Within HSE06@PBE, double perovskite barium yttrium tantalate (Fm-3m) is found to have a calculated lowest direct bandgap of 5.160 eV. Measurements on it find a band gap of 4.6 eV (powder, diffuse reflectance).
GeO4Si (Cmmm) was studied in optB88-vdW, where its calculated lowest direct bandgap equals 2.417 eV.
LiN3Si2 (Cmc21) was studied in DFT-PBEsol, where its calculated lowest direct bandgap equals 5.497 eV.
In3GaSe3S (Pm) was studied in r²SCAN+D3(BJ), where its calculated lowest direct bandgap equals 0.970 eV.
the (11-20) CdMgS2 surface (P3m1) (12.2-Å-thick slab) was studied in HSE06@PBE, where its calculated lowest direct bandgap equals 3.249 eV.
Within HSE06@PBE, the (11-20) surface of MgHgZnS3 (P3m1) (4.0 Å film) is found to have a calculated lowest direct bandgap of 3.857 eV.
Within DFT-HSE06, the (11-20) surface of Al2AsSb (R3m) (8.5 Å film) is found to have a calculated lowest direct bandgap of 1.960 eV.
Within DFT-PBE, YAl3N4 (Cm) is found to have a calculated lowest direct bandgap of 2.925 eV.
Within HSE06@PBE, the (010) SSeZn2 surface (Pmc21) (13.7-Å-thick slab) is found to have a calculated lowest direct bandgap of 2.639 eV.
the (11-20) Mg2SSe surface (P3m1) (8.3-Å-thick slab) was studied in DFT-PBE, where its calculated lowest direct bandgap equals 3.097 eV.
Within rev-vdW-DF2, a 2D sheet of HfPtS4 (P2/m) (2L) is found to have a calculated lowest direct bandgap of 1.187 eV.
the (110) zincblende gallium(III) phosphide surface (F-43m) (7.7-Å-thick slab) was studied in DFT-PBE, where its calculated lowest direct bandgap equals 1.812 eV. Experiment gives bulk GaP (zincblende, F-43m) a smallest direct gap of 2.8 eV (0 K).
the (001) rutile stannic oxide surface (4.8-Å-thick slab) was studied in PBE0@PBE, where its calculated lowest direct bandgap equals 2.992 eV. Experiment gives bulk SnO2 (rutile, P42/mnm) a band gap of 3.54 eV (298 K, direct).
Within HSE06@PBE, SnSiO4 (Cmmm) is found to have a calculated lowest direct bandgap of 3.681 eV.
Within HSE06@PBE, a sheet of InGaSSe (R3m) (3 layers) is found to have a calculated lowest direct bandgap of 1.661 eV.
In6S3Se2Te (Cm) was studied in r²SCAN+D3(BJ), where its calculated lowest direct bandgap equals 0.786 eV.
Within DFT-HSE06, the (110) 3C-aluminum nitride surface (6.2-Å-thick slab) is found to have a calculated lowest direct bandgap of 3.886 eV. Experimentally, AlN (F-43m) has a smallest direct gap of 5.93 eV (film, spectroscopic ellipsometry).
Within DFT-PBE, the (11-20) As3BGa2 surface (P3m1) (3.9-Å-thick slab) is found to have a calculated lowest direct bandgap of 1.690 eV.
A (001)-oriented surface of karrooite (magnesium dititanate) (10.1-Å-thick slab) was studied in RPBE, where its calculated lowest direct bandgap equals 2.548 eV. In experiments on bulk MgTi2O5 (pseudobrookite, Cmcm), the band gap is 3.4 eV.
the (11-20) alpha-copper gallium oxide surface (8.9-Å-thick slab) was studied in B3LYP+D3(BJ), where its calculated lowest direct bandgap equals 2.480 eV. In the lab, bulk CuGaO2 (Pna21) shows a band gap of 1.47 eV (powder, diffuse reflectance absorption edge).
Within HSE06@PBE, the (110) surface of zinc-blende GaAs (F-43m) (4.1 Å film) is found to have a calculated lowest direct bandgap of 2.375 eV. When bulk GaAs (zincblende, F-43m) is measured, the band gap is 1.4 eV.
the (110) 3C-silicon carbide surface (H-passivated thin film, t = 6.2 Å) was studied in GLLB-SC, where its calculated lowest direct bandgap equals 4.125 eV. In the lab, bulk SiC (cubic, F-43m) shows a smallest direct gap of 6.0 eV (300 K).
the (010) high-temperature lanthanum borate surface (10.3-Å-thick slab) was studied in DFT-PBE, where its calculated lowest direct bandgap equals 3.859 eV.
A 2D sheet of MgO4Sn3 (Pmm2) (1L) was studied in rev-vdW-DF2, where its calculated lowest direct bandgap equals 2.587 eV.